DFT results

formula	symmetry	case	functional	remark	result	measured
lutetium indium tungsten oxide Lu5InWO12	#1	-	PET-OMAD-S (machine-learned potential)	without LO-TO splitting	highest phonon wavenumber at q = 0 (without LO–TO splitting) 771 1/cm	-
sodium calcium lanthanum bromide NaCaLaBr6	#143	-2.25% biaxial strain in the (11-20) plane, other dimensions held	r²SCAN	-	min. optical phonon freq. at Γ (imag. as negative) 47.85 1/cm; average high-frequency dielectric constant 3.923; long-wavelength refractive index n∞ averaged over polarisation directions 1.981	-
rhombohedral Sb2Te3	R-3m	+0.8% uniaxial strain along [1-100]	MACE-MPA-0+D3(BJ) (machine-learned potential)	without LO-TO splitting	highest phonon wavenumber at q = 0 (without LO–TO splitting) 173 1/cm	unstrained Sb2Te3 (rhombohedral, R-3m): highest zone-centre phonon 165 cm⁻¹ (Raman spectroscopy)
Cs2PoI6	I4/m	+3% biaxial strain in the (001) plane	HSEsol	-	calculated minimum direct band gap 2.496 eV	-
In7P4Sb3	#160	-	PET-OMAD-S (machine-learned potential)	-	arithmetic mean of the Voigt and Reuss shear moduli 22.91 GPa; aggregate Young's modulus Y (VRH) 59.99 GPa; elastic constant C11 85.31 GPa; elastic constant C12 35.85 GPa; elastic constant C13 33.44 GPa; elastic constant C33 96.51 GPa	-
SiN2	#205	+2% uniaxial strain along [111], other dimensions held	M05	-	calculated band gap 7.0 eV	-
NbC (niobium(IV) carbide)	#189	-	LDA	-	calculated band gap 0.0 eV	NbC (phase not stated): band gap 0 eV (a metal, no gap)
chalcopyrite MgSiN2	I-42d	+3% uniaxial strain along [110]	PBEsol0	-	calculated minimum direct band gap 5.558 eV	MgSiN2 (Pna21): smallest direct gap 6.35 eV (film, optical transmittance)